Computed values

Task: estimate the DFT-r2SCAN result for Be23 P14 Si3 in Pm.
Answer: average volume per atom 14 Å³ per atom

Q: What does r2SCAN+U give for Au2 O5 Ti1 Zr1 in P1?
A: The average volume per atom is 14 Å³ per atom.

Q: What does DFT-r2SCAN give for Ca2 O5 Pd2 in P2_1/c?
A: The average volume per atom is 12 Å³ per atom.

Task: estimate the r2SCAN+rVV10 result for C1 N3 Ta1 in P-6m2.
Answer: average volume per atom 13 Å³ per atom

Q: What does r2SCAN+rVV10 give for CdTe in Im-3?
A: The average volume per atom is 96 Å³ per atom.
Experimentally, CdTe (F-43m) has a volume of 34.01 Å³/atom (diffraction).

Q: What does DFT-r2SCAN give for Hf1 Mn1 Sn2 in Pnnm?
A: The average volume per atom is 20 Å³ per atom.

Q: What does r2SCAN+rVV10 give for C1 O2 Si2 in P2_1?
A: The average volume per atom is 12 Å³ per atom.

Task: estimate the DFT-r2SCAN result for F7 In1 Pd2 in P-1.
Answer: average volume per atom 14 Å³ per atom